With PBEsol, we obtain for aluminum nitride (uniaxial strain ε = -0.75% along [11-20]) a cell volume per atom of 10.4 Å³/atom. In the lab, unstrained AlN (P63mc) shows a volume of 10.43 Å³/atom (diffraction). With PET-OMAD-S (machine-learned potential), we obtain for CaCu5 (space group P6/mmm) ((0001) biaxial strain, ε = +1%) a cell volume per atom of 14.7 Å³/atom. With SevenNet-0 (machine-learned potential), we obtain for AgAl (space group R-3m) (uniaxial strain ε = +1.6% along [0001]) a cell volume per atom of 17.0 Å³/atom. Calculations on Sn2GeTe3 (space group P-3m1) with r2SCAN+SOC yield a cell volume per atom of 30.4 Å³/atom.